DFT results

- tetragonal ZnAl₂SnN₄ (I4̄2m): PET-MAD-S 1.6 (machine-learned potential) bulk modulus 177 GPa
- monoclinic ScAgSe₂ (C2/m): PBEsol on HSE06 bands with spin–orbit coupling (remark: doubtful: a label or description may not fit the structure that was computed) electron mobility at 300 K (mean over directions) 40.16 cm²/(V s)
- tetragonal ordered Y₃CdAl₀.₅In₁.₅ (I4mm): PBEsol volume 24.9 Å³/atom
- tetragonal NbCo (P4/mmm): rVV10 density of states within about 0.4 eV of the Fermi level 1.233 states/eV per atom
- orthorhombic SnCl₃Br (Pmn2₁): HSE06+D3(BJ) computed smallest direct gap 4.354 eV
- monoclinic ordered CdSiAs₀.₅P₁.₅ (C2): mBJ mean electron effective mass 0.38 m_e
- rhombohedral KF₃ (R3̄m): HSE06 computed smallest direct gap 4.594 eV
- A15 V₃Pd: PET-OMAD-S (machine-learned potential) Poisson's ratio (Hill average) 0.312, longitudinal speed of sound in a polycrystal 6.370 km/s, transverse speed of sound in a polycrystal 3.330 km/s, elastic Debye temperature 467.2 K
- rhombohedral MnSe (R3̄m): sX-LDA largest spin moment on one atom 4.635 μB
- EuZn2GaSi (I4mm): PBEsol spin polarisation near the Fermi level 76.93 %, shear modulus (Hill average) 54.78 GPa, Young's modulus (Hill average) 133.0 GPa, elastic constant C11 140.3 GPa, elastic constant C12 32.36 GPa, elastic constant C13 51.85 GPa
- gamma′-Co₄N, (111) biaxial strain, ε∥ = +3%, ε⊥ = 0: TASK density of states within about 0.2 eV of the Fermi level 0.933 states/eV per atom, spin polarisation near the Fermi level -89.81 %, largest spin moment on one atom 2.110 μB; vs observed: Co4N (Pm-3m): ordered moment = 1.43 μB (film, for Co, 300 K, XMCD)
- monoclinic Ca₃Sn₂PbTe₆ (C2/m), (001) in-plane biaxial strain of -0.5%: PBEsol lowest optical phonon at the zone centre (negative if imaginary) 30.68 cm⁻¹